At the r2SCAN level, K1 Li1 Pb2 Te3 (space group R3m) shows an electronic dielectric constant of 9.44, a lowest zone-center optical phonon frequency of 31 cm-1 and a maximum phonon frequency ω_max at Γ (with NAC) of 348 cm-1.
At the r2SCAN level, ordered LiMg₀.₅Hg₀.₅B (space group P3m1) shows a volume per atom of 14.9 Å³ per atom.
According to r2SCAN+D4, gold oxychloride (space group P2₁/c) has a volume per atom of 19.6 Å³ per atom. Experimentally, AuOCl (R-3) has a volume of 18.98 Å³/atom (diffraction).
According to r2SCAN+rVV10, cubic potassium bismuthide (space group Fm3̄m) has a net magnetization of 0.00 Bohr magnetons per atom.
According to r2SCAN+rVV10, As2 Re1 Rh1 Te2 (space group P2₁) has an ε_s of 31.6.
According to r2SCAN, Cu1 Ge2 P3 (space group Cc) has a net magnetization of 0.00 Bohr magnetons per atom.
At the r2SCAN+D4 level, gamma-glycine (C₂H₅O₂N) shows a theoretical density of 1.65 g cm⁻³ and a decomposition energy (negative if stable) of 93 meV atom⁻¹.
At the r2SCAN level, Cs3Li3BiSb (space group R3m) shows a theoretical density of 3.80 g cm⁻³, a decomposition energy (negative if stable) of 38 meV atom⁻¹ and an energy of cohesion of 2.05 eV atom⁻¹.
At the r2SCAN level, Al4 La1 Ni1 (space group Cmcm) shows an electron-phonon resistivity at room temperature along the direction of highest conductivity of 15.80 μΩ·cm, an electrical resistivity anisotropy ratio (max/min) of 2.62, a phonon-limited resistivity at 77 K from the Ziman formula (r2SCAN) of 3.43 μΩ·cm, a r2SCAN relative temperature coefficient of the electron-phonon resistivity, d(ln ρ)/dT, at room temperature of 0.373 % per K, a Drude relaxation time at room temperature (r2SCAN) of 12.1 fs and a Drude plasma frequency calculated with r2SCAN of 4.06 eV.
According to r2SCAN+rVV10, SrCd2Al2 (space group I4/mmm) has a solar absorption efficiency of a flat surface of 39 % and a −Re(ε)/Im(ε) at a wavelength of 300 nm of 1.10.
According to r2SCAN+rVV10, VSbO4 (space group P21/m) has a computed band gap of 2.29 eV.
At the a learned potential, harmonic, on a structure that the potential relaxed and DFT didn't level, trisodium phosphate (space group Pbcm) shows a wavenumber of the lowest-lying q = 0 optical phonon computed with an ML potential (negative for an unstable mode) of -42 cm-1, a most negative phonon frequency (MLIP, 0 if no imaginary modes) of -42 cm-1 and a maximum phonon frequency (machine-learning potential) of 1129 cm-1.